Simulation summary

Ra5Hg3Sb (Cmmm)
functional: r2SCAN+D4
calculated band gap: 0.00 eV

CuHgBeGaTe$_4$ (I$\bar{4}$)
functional: HSE06 with spin-orbit coupling
calculated band gap: 1.40 eV

As$_2$O$_5$ (Pnma)
functional: HSE06
calculated band gap: 2.95 eV

Ac$_2$Si$_2$S$_7$ (P$\bar{1}$)
functional: HSE06
calculated band gap: 3.57 eV

KLaS$_2$ (R$\bar{3}$m)
functional: HSE06
calculated band gap: 3.49 eV
experiment: KLaS2 (R-3m): band gap 3.82 eV (doped, band edge in photoluminescence excitation)

ordered Ge$_{0.125}$Si$_{0.875}$ (I$\bar{4}$2m)
functional: HSE06
calculated band gap: 1.06 eV

Li$_5$SbTe (P4/mmm)
functional: HSE06+D3
calculated band gap: 1.29 eV

AlSiCN (P3m1)
functional: HSE06
calculated band gap: 3.43 eV

Y$_3$BiO$_3$ (C2/m)
functional: HSE06 with spin-orbit coupling
calculated band gap: 0.71 eV

AgPSF$_2$ (P2$_1$/c)
functional: HSE06
calculated band gap: 4.04 eV

KVN2 (R3)
functional: HSE06
calculated band gap: 1.64 eV

tetragonal LaVO$_4$ (I4$_1$/amd)
functional: HSE06
calculated band gap: 4.58 eV
experiment: LaVO4 (monoclinic monazite, P21/c): band gap 3.4 eV (powder, 300 K, diffuse reflectance)

TiSi5O12 (C2)
functional: r²SCAN
calculated band gap: 5.02 eV

LaAsS (Pnma)
functional: r²SCAN
calculated band gap: 0.49 eV

La$_{10}$O$_{10}$TeSe$_4$ (P$\bar{3}$m1)
functional: evGW0
calculated band gap: 2.88 eV

Na$_{16}$B$_8$O$_{21}$ (P1)
functional: HSE06
calculated band gap: 5.29 eV

V$_2$W$_2$O$_{11}$ (P$\bar{1}$)
functional: DD-r2SCANH with spin-orbit coupling
calculated band gap: 2.77 eV

bixbyite In2O3 (Ia-3)
functional: G0W0 with spin-orbit coupling
calculated band gap: 2.85 eV
experiment: optical gap 3.75 eV (direct, undoped)

RbKPbSnBr$_2$Cl$_4$ (P2$_1$/m)
functional: G0W0 with spin-orbit coupling
calculated band gap: 4.01 eV

Zn$_2$InNbN$_4$ (Pmn2$_1$)
functional: HSE06
calculated band gap: 3.15 eV

SrMn4S5 (R-3m)
functional: HSE06
calculated band gap: 2.49 eV

Lu$_2$S$_3$ (R$\bar{3}$m)
functional: HSE06
calculated band gap: 2.99 eV
experiment: Lu2S3 (R-3c): band gap 3.44 eV (295 K, optical absorption edge)

Re2O7 (P21/m)
functional: HSE06
calculated band gap: 4.05 eV

alpha-PbO2-type SnO$_2$ (Pbcn)
functional: HSE06
calculated band gap: 3.13 eV
experiment: SnO2 (Pbcn): band gap 3.74 eV (film, optical transmission)

Sm$_6$MoO$_{12}$ (R$\bar{3}$)
functional: HSE06
remark: 4f levels left out
calculated band gap: 3.47 eV

InAlO3 (Pnma)
functional: HSE06
calculated band gap: 4.40 eV

CsTeOF5 (P1)
functional: HSE06
calculated band gap: 5.04 eV

ScCl3 (P63/mmc)
functional: HSE06
calculated band gap: 4.15 eV

AgOs2S2Cl (I4/mmm)
functional: r²SCAN
calculated band gap: 0.00 eV

LaPaO$_4$ (I4$_1$/amd)
functional: HSE06
calculated band gap: 4.53 eV

SmBO$_3$ (Pnma)
functional: HSE06
remark: 4f levels left out
calculated band gap: 6.47 eV

ScGaTeS2 (P-3m1)
functional: HSE06+D3
calculated band gap: 1.79 eV